Simulation summary

Within GGA-PBEsol, tetragonal SrCaHfSnO6 [I-4] is found to have a crystallographic density Dx of 6.663 g cm⁻³, an average nearest-neighbor distance of 2.145 angstrom, an a-axis lattice constant of 5.636 angstrom, a length of lattice vector c of 8.174 angstrom and an average distance from the Sn site to its 6 nearest neighbors of 2.055 angstrom.

rhombohedral RbMg2BO3F2 [R32] was studied in SevenNet-l3i5 (machine-learned potential), where its volume per atom equals 18 A^3/atom.

Within MACE-MPA-0 (machine-learned potential), orthorhombic ordered Ta0.5Nb0.5N [Imm2] (uniaxial strain ∥ [001]: +3%) is found to have a volume per atom of 11 A^3/atom.

monoclinic HfV3O8 [P2/m] was studied in PET-OMat-S (machine-learned potential) (remark: without LO-TO splitting), where its highest Γ-point phonon frequency equals 783 cm^-1.

Within LAK, orthorhombic Ca2TiSnO6 [Amm2] is found to have a CBM effective mass of 0.65 mₑ.

monoclinic ZrPtS4 [P2/m] (uniaxial strain ∥ [010]: -1%) was studied in PBE+D3(BJ), where its a-axis lattice constant equals 5.645 angstrom, its b-axis length equals 3.572 angstrom, its length of lattice vector c equals 5.839 angstrom, its crystallographic density Dx equals 5.852 g cm⁻³, its average nearest-neighbor distance equals 2.447 angstrom and its min. S–1NN distance equals 2.415 angstrom.

rocksalt YSb [Fm-3m] was studied in r2SCAN meta-GGA, where its a-axis lattice constant equals 6.212 angstrom, its crystallographic density Dx equals 5.837 g cm⁻³, its average nearest-neighbor distance equals 3.106 angstrom and its shortest Y nearest-neighbor distance equals 3.106 angstrom. When it is measured, a = 6.165 Å (diffraction) and the density is 5.97 g/cm³ (298 K).

Within GGA-PBEsol, tetragonal CeRhCd2In3 [P-4m2] (under biaxial strain of +2% in the (100) plane) is found to have a volume per atom of 23 A^3/atom.